{"formula": "ordered Mg0.25Zn0.75O", "sg": "P-43m", "xc": "rigid-ion Morse (force field)", "atomic volume [A^3/atom]": 11.8}
{"formula": "Cl2 Cs2 F4 Pt1", "sg": "I4/mmm", "case": "+2% uniaxial deformation along [001]", "xc": "WC", "theoretical bandgap [eV]": 1.82}
{"formula": "PbGe3Se2Te2", "sg": "Cm", "xc": "HISS", "theoretical bandgap [eV]": 0.96}
{"formula": "chalcopyrite CuGaS2", "sg": "I-42d", "xc": "r2SCAN+D3(BJ)-ATM", "atomic volume [A^3/atom]": 18.4, "experimental value": "volume 18.75 Å³/atom (diffraction)"}